{"compound": "Ag2HgSnSeS3", "space_group": "Cm", "system": "(010) surface", "method": "RPBE", "remark": "relaxed again to a volume 10% larger than its try's", "RPBE ΔE_ads(*H) [eV]": 0.20}
{"compound": "LaOs4Sb12", "space_group": "Im-3", "method": "r2SCAN+rVV10", "magnetization M [μ_B/atom]": 0.00}
{"compound": "ZnK2Te2", "space_group": "Ibam, no. 72", "system": "neutral Zn-site vacancy (VZn)", "method": "r2SCAN", "ΔM_tot per vacancy [Bohr magnetons]": 0.00}
{"compound": "PtScSi", "space_group": "Pnma, no. 62", "system": "(101) surface plane", "method": "r2SCAN", "γ_surf [J m⁻²]": 1.52}
{"compound": "GaSbO4", "space_group": "Cmmm", "system": "(010) surface", "method": "PBEsol", "ionization potential [eV]": 7.74}
{"compound": "CuV2", "space_group": "P2_1/m, no. 11", "method": "r2SCAN", "largest local moment [Bohr magnetons]": 1.02, "μ_0M_s [T]": 0.00, "magnitude of the spin polarization at the Fermi level [%]": 0.00, "E(lowest non-FM order) − E(FM) [meV per magnetic atom]": -38}
{"compound": "HfNi12Ga3", "space_group": "Im-3m", "system": "(111) surface", "method": "r2SCAN", "vacuum work function [eV]": 4.69}
{"compound": "Ga2Cr", "space_group": "I4/mmm, no. 139", "system": "(001) surface plane", "method": "r2SCAN", "γ_surf [J m⁻²]": 1.02}
{"compound": "NbTiBiO6", "space_group": "Pna2_1, no. 33", "system": "(110) surface plane", "method": "r2SCAN", "ionization potential [eV]": 5.83}
{"compound": "Ta8Rh7InSr16O48", "space_group": "I4/m, no. 87", "method": "r2SCANh", "calculated band-gap energy [eV]": 2.63}
{"compound": "ErSF", "space_group": "P4/nmm, no. 129", "method": "HSE06", "remark": "4f levels left out", "calculated smallest direct band-gap energy Eg,dir [eV]": 2.21, "calculated electronic band gap Eg with SOC included [eV]": 2.12}
{"compound": "AuSr2Sb", "space_group": "Fm-3m, no. 225", "method": "QSGW", "calculated band-gap energy [eV]": 1.18}
{"compound": "ZnCd3Se4", "space_group": "P-43m, no. 215", "method": "r2SCAN+rVV10", "ρ_calc [g cm⁻³]": 5.57, "ΔE vs. competing phases [meV atom⁻¹]": 9, "atomization energy per atom [eV/atom]": 2.80}
{"compound": "FeKCl4", "space_group": "Pnna, no. 52", "method": "r2SCAN+U+rVV10", "magnetization M [μ_B/atom]": 0.00}
{"compound": "MnKO2", "space_group": "C2/m, no. 12", "method": "r2SCAN+U", "largest local moment [Bohr magnetons]": 3.33, "μ_0M_s [T]": 0.00, "E(lowest non-FM order) − E(FM) [meV per magnetic atom]": -41}
{"compound": "AlHg2CuTe4", "space_group": "I-4, no. 82", "method": "r2SCAN", "ε∞ (r2SCAN)": 11.42}
{"compound": "Nb2Te", "space_group": "P4/nmm, no. 129", "system": "scheme: MBD-FI, parts: layers", "method": "HSE06+TS (on r2SCAN+D4's structures)", "HSE06 exfoliation energy E_exf with TS dispersion correction [meV Å⁻²]": 62.5}
{"compound": "AlAsO4", "space_group": "I-4, no. 82", "system": "(112) surface plane", "method": "r2SCAN", "γ_surf [J m⁻²]": 1.22}
{"compound": "Co3Si2", "space_group": "P-3m1, no. 164", "system": "(10-13) surface plane, NSP calculation", "method": "r2SCAN", "γ_surf [J m⁻²]": 2.39}
{"compound": "2H-CuYO2", "space_group": "P6_3/mmc, no. 194", "method": "an optimally tuned hybrid with spin-orbit coupling", "calculated band-gap energy [eV]": 4.61, "experimental value": "CuYO2 (phase not stated): optical gap 3.5 eV"}
{"compound": "Nb3Ho2Si4", "space_group": "Pnma, no. 62", "system": "(011) surface plane", "method": "r2SCAN", "γ_surf [J m⁻²]": 2.07}
{"compound": "Ni5Pr", "space_group": "P6/mmm, no. 191", "method": "r2SCAN", "ρ_calc [g cm⁻³]": 8.67, "ΔE vs. competing phases [meV atom⁻¹]": -35, "Fermi-level density of states [per eV per atom]": 0.72, "experimental value": "density 8.55 g/cm³ (CaCu5 type, X-ray density from lattice constants)"}
{"compound": "Al15CoGe16O48", "space_group": "P312, no. 149", "method": "r2SCAN", "magnetization M [μ_B/atom]": 0.00}
{"compound": "Cu2AgSbS4", "space_group": "I-42m, no. 121", "system": "(001) surface plane", "method": "r2SCAN", "ionization potential [eV]": 5.25}
{"compound": "Cr10SrO15", "space_group": "Cmce, no. 64", "method": "r2SCAN", "cell volume per atom [A^3/atom]": 10.4, "experimental value": "volume 10.18 Å³/atom (diffraction)"}
{"compound": "hexagonal La2O3", "system": "(0001) surface plane", "method": "r2SCAN+rVV10", "γ_surf [J m⁻²]": 0.98}
{"compound": "CoLa2O4", "space_group": "P4_2/ncm, no. 138", "method": "r2SCAN", "bulk elastic modulus [GPa]": 132}
{"compound": "Ag16Cu8AuP7Se32", "space_group": "P1", "method": "r2SCAN", "bulk elastic modulus [GPa]": 44}
{"compound": "MoCd8Zn7Si16P32", "space_group": "I-4", "method": "r2SCAN", "calculated band-gap energy [eV]": 0.80}
{"compound": "stannite CdCu2GeTe4", "method": "r2SCAN+rVV10", "degree of elongation of the equilibrium particle shape": 1, "Wulff shape flatness": 1.14, "Wulff-averaged surface energy [J m⁻²]": 0.511, "energy of formation of a 5 nm nanocrystal [eV/atom]": -0.086, "degree of sphericity of the equilibrium crystal habit": 0.95}
{"compound": "kurgantaite (SrCaB5O9Cl·H2O)", "method": "HSE06", "calculated band-gap energy [eV]": 7.10}
{"compound": "V2Nb2C3", "space_group": "C2/m, no. 12", "system": "isolated Te impurity", "method": "r2SCAN", "E_sol(Te) [eV]": 5.50, "enthalpy of dissolution per Te atom at saturation [eV]": 6.44, "relaxation volume of the Te solute [Å^3]": 7.3}